Simulation summary

Compound, Symmetry, System, expt., Theory, Result
chalcopyrite BeSnAs2, I-42d, -, -, r²SCANh, magnetization M 0.00 μB per atom
SrPt₂InGe, P4/nmm, -, -, r2SCAN meta-GGA, formation energy from the elements -0.86 eV atom⁻¹
CaSb₂F₈, C2/m, -, -, "a hybrid's calculation of manganese's light (HSE06 ΔSCF on r²SCAN+U's structure, scaled to measurement)", E_em(Mn²⁺) 2.197 eV
Bi₄Ru₆O₁₉, R3, no spin, -, r2SCAN meta-GGA, mass per unit volume 8.01 g/cm^3; cohesive energy (E_coh) 4.61 eV atom⁻¹; density of states at the Fermi energy 0.387 per eV per atom
InAlO₃, R-3, -, -, r2SCAN meta-GGA, mass per unit volume 6.00 g/cm^3; signed distance to the hull of all other phases (positive above) 60 meV atom⁻¹; cohesive energy (E_coh) 5.42 eV atom⁻¹
rhombohedral barium titanium oxide, -, -, "BaTiO3 (P4mm): band gap 3.1 eV (undoped, approximate); BaTiO3 (tetragonal, P4mm): smallest direct gap 3.13 eV (single crystal, 298 K, from k^2 extrapolation, optical absorption edge)", HSE06 hybrid DFT, calculated min. direct gap 4.35 eV; calculated E_g (with SOC) 3.97 eV
CaFe₃O₅, Cmcm, -, -, r2SCAN meta-GGA, formation energy from the elements -1.99 eV atom⁻¹
Ti4GaC3, P63/mmc, -, -, r2SCAN meta-GGA, elongation of the Wulff shape 1.15; Wulff shape flatness 1; area fraction of the dominant facet family in the Wulff shape 42.6 %; weighted surface energy of the Wulff shape 2.27 J m⁻²; E_form (5 nm NP) -0.717 eV atom⁻¹; sphericity Ψ of the equilibrium particle shape 0.90